DFT results

Formula & Symmetry & Case & lab value & Theory & Remark & Result \\
\hline
Co7FeNi8 & #69 & - & - & MACE-MPA-0 (machine-learned potential) & - & ΔHf -0.01 eV per atom \\
Ta4NbV3C4 & Pm & - & - & DFT-r2SCAN & - & mean density of states in a window of roughly ±0.4 eV centred on EF 0.391 states/eV per atom \\
LaYS3 & #156 & - & LaYS3 (P21/m): band gap = 2.0 eV (at an unstated temperature) & DFT-PBE & - & calculated minimum direct band gap 2.250 eV \\
Li5MnO4 & #41 & - & - & PBE+U & - & lattice parameter a 4.592 angstrom; b lattice parameter 9.096 angstrom; c lattice constant 9.575 angstrom \\
Ag2Ge2O3 & #166 & at 3 GPa & - & HSE06@PBE & - & calculated band-gap energy 2.13 eV \\
TaAs & #109 & -0.75% biaxial strain in the (001) plane & - & SevenNet-0+D3(BJ) (machine-learned potential) & - & wavenumber of the lowest-lying optical phonon at the Brillouin zone centre (negative if imaginary) 84.50 cm^-1 \\
zinc-blende InBi & - & -2.4% biaxial strain in the (110) plane & - & DFT (LDA) & doubtful & mean density of states in a window of roughly ±0.2 eV centred on EF 0.135 states/eV per atom \\
hexagonal CdSe & - & -1.6% biaxial strain in the (0001) plane & unstrained CdSe (P63mc): volume = 28.05 Å³/atom (diffraction) & PET-MAD-S 1.6 (machine-learned potential) & - & V/N 28.3 Å3/atom \\
Zn5S3Se2 & #160 & - & - & DFT-PBE & - & ρ 4.483 g/cm³; average nearest-neighbour interatomic distance 2.380 angstrom; lattice parameter a 3.932 angstrom; c lattice constant 48.21 angstrom; mean distance between the zinc site and the 4 closest atoms 2.410 angstrom \\
GaAl4As5 & Cm & - & - & GFN1-xTB (tight binding) & without LO-TO splitting & ω_max(Γ) 351 cm^-1 \\
WTe2 & - & sheet, +2% uniaxial strain in its plane, at right angles to a shortest lattice vector & - & MS2 & - & mean density of states in a window of roughly ±0.2 eV centred on EF 0.184 states/eV per atom \\
zinc-blende InP & F-43m & - & volume = 25.41 Å³/atom (diffraction) & GFN1-xTB (tight binding) & - & V/N 26.7 Å3/atom \\